| compound | symmetry | system | functional | remark | result | lab value |
|---|---|---|---|---|---|---|
| Mg2CdZnSe4 | I-42m, tetragonal | (100) facet, thickness t = 11.8 Å | WC | - | ionization potential (IP) 5.97 eV | - |
| La2Sc2In2O | I4/mmm | - | HSE06 | - | density of states within about 0.4 eV of the Fermi energy 0.354 states/eV per atom | - |
| Sc6GaN7 | I4/mmm, tetragonal | - | HISS+SOC | - | theoretical largest Eg near the Fermi energy 1.611 eV; theoretical HOMO-LUMO gap 1.611 eV | - |
| AgSn5Sb4 | Fmmm, orthorhombic | - | r2SCAN | - | cell length a 6.047 angstrom; lattice parameter b 6.094 angstrom; lattice parameter c 30.40 angstrom | - |
| TaFe | Pm-3m, cubic | (110) facet, thickness t = 8.6 Å | HISS | - | net magnetic moment μ 0.44 μB/atom | - |
| ZrTi3C2S2 | P3m1 | (11-20) surface, 8.1 Å film | LDA | doubtful: it includes the strain energy of another functional's geometry | surface energy per unit area 2.67 J/m2 | - |
| MnCo4Ga5 | P4/mmm | (110) surface, 4.0 Å film | PBEsol+DMFT | - | maximum PM-phase persistent d-shell moment 3.648 μB; maximum equal-time d-shell moment 3.774 μB | - |
| ScAgSe2 | R3m, rhombohedral | point defect Te_Se (6-fold site), 1/14 substitution | PBEsol | - | substitution energy 0.62 eV | - |
| Cr2MoAu12 | I4/m, tetragonal | - | PBEsol | - | volume per atom 16.5 Å³/atom | - |
| ScAuIn | P-6m2, hexagonal | (11-20) facet, thickness t = 7.0 Å | r2SCAN | - | E_vac − EF 4.18 eV | - |
| InGa5Te4S2 | Cm, monoclinic | - | HSE06+D3(BJ) | - | electron effective mass 0.37 m₀ | - |
| ordered K0.2Na0.8I | Immm, orthorhombic | (100) facet, thickness t = 4.6 Å | HSE06 | - | electron affinity (EA) 1.96 eV | - |
| Pb3SeTe2 | Pmmn | (100) surface, 8.9 Å film | r2SCAN | - | electron affinity (EA) 3.69 eV | - |
| La6RhCo2 | P-31m, trigonal | - | r2SCAN | - | cell length a 7.114 angstrom; lattice parameter c 6.688 angstrom | - |
| Ta2Co5NiAl4 | I4/mmm, tetragonal | - | r2SCAN | - | volume per atom 12.2 Å³/atom | - |
| Ti3GaC | P4/mbm, tetragonal | (100) facet, thickness t = 8.7 Å | r2SCAN | - | surface energy per unit area 2.38 J/m2 | - |
| ordered In0.25Ga0.75 | P4mm, tetragonal | point defect Mg_In, 1/8 substitution | PBEsol | - | cell length a 4.119 angstrom; lattice parameter c 4.629 angstrom; doped-site bond distance d_avg, averaged over the 12 nearest neighbours 2.962 angstrom; volumetric strain based on volume per atom -1.000 % | - |
| TiPt2Zn2 | C2/m | (001) surface, 13.3 Å film | LDA | - | density of states within about 0.2 eV of the Fermi energy 0.414 states/eV per atom | - |
| CuSbSe | Pnma, orthorhombic | point defect Sb_Se×, 24 atoms per supercell, pure elements as reference | LDA | doubtful: it includes the strain energy of another functional's geometry | defect formation energy 0.74 eV | - |
| CoNi3Pt4 | P1, triclinic | - | SevenNet-l3i5 (machine-learned potential) | - | bulk modulus K 226 GPa | - |
| MnSnF6 | P-1 | Cu substituting for Mn, 1 in 4 | PBEsol+DMFT | - | maximum PM-phase persistent d-shell moment 4.911 μB; maximum equal-time d-shell moment 4.920 μB | - |
| V5WRu4 | P4/mmm, tetragonal | - | HSE06 | - | theoretical Eg 0.00 eV | - |
| Ti4CrPd3 | P4/mmm, tetragonal | (110) facet, thickness t = 4.1 Å | r2SCAN | - | density of states within about 0.2 eV of the Fermi energy 1.167 states/eV per atom; electron spin polarization in an energy window around EF 9.11 %; largest local spin magnetic moment μ_spin 2.879 μB | - |
| InTe | Pnnm, orthorhombic | - | PBEsol | - | volume per atom 29.0 Å³/atom | InTe (Fm-3m): volume 29.22 Å³/atom (diffraction) |
| alpha-Ge3N4 | - | point defect Re_Ge (site 2 of 2), 1/12 substitution | HSE06 | - | cell length a 8.281 angstrom; lattice parameter c 5.937 angstrom; volumetric strain based on volume per atom 1.822 % | - |
| Sc5SbTe5 | P-1, triclinic | point defect V_Sc× (site 3 of 3), 33 atoms per supercell, pure elements as reference | PBEsol | - | defect formation energy 1.82 eV | - |
| WSnS4 | P-3m1 | Se substituting for S (site 3 of 4), 1 in 24 | N12 | - | theoretical HOMO-LUMO gap 0.000 eV | - |
| La2RuCo3 | P63/mmc | (10-10) surface, 8.9 Å film | HSE06 | doubtful: it includes the strain energy of another functional's geometry | surface energy per unit area -0.95 J/m2 | - |
| InGaSe2 | P-6m2 | neutral In vacancy (next to 1 In and 3 Se), 48-atom cell, from the pure elements | optPBE-vdW | doubtful: it includes the strain energy of another functional's geometry | defect formation energy 2.28 eV | - |
| KICl2 | P63/mmc, hexagonal | - | SCAN+rVV10 | - | hole conductivity effective mass (directional harmonic mean) 1.890 m₀ | - |
| NiAs-type AlAs | - | point defect Fe_Al, 1/18 substitution | r2SCAN | - | substitution energy 1.04 eV | - |
| Mg2Hf2Ti | I4/mmm, tetragonal | point defect Zn_Mg, 1/10 substitution | r2SCAN | - | density of states within about 0.4 eV of the Fermi energy 0.723 states/eV per atom | - |